DFT results

NiFe (R-3m) / PBE / volume: 11.3 Å³ per atom; vs experiment: NiFe (P4/mmm): volume 11.49 Å³/atom (diffraction)
Ga5In3TeSe7 (Cm), +2.4% biaxial strain parallel to (100), zero out-of-plane strain / PBE+D3(BJ) / average nearest-neighbour interatomic distance: 2.542 Å / shortest Te nearest-neighbour distance: 2.660 Å / d_max from Te to its first coordination shell: 2.820 Å
CuGaRbAs2 (P-4m2), at p = 8 GPa / PBE (remark: doubtful) / mean density of states in a window of roughly ±0.2 eV centred on E_F: 0.200 states/eV per atom
NaAlTe2 (I4/mcm), at 1 GPa / PBE+D3(BJ) / volume: 26.5 Å³ per atom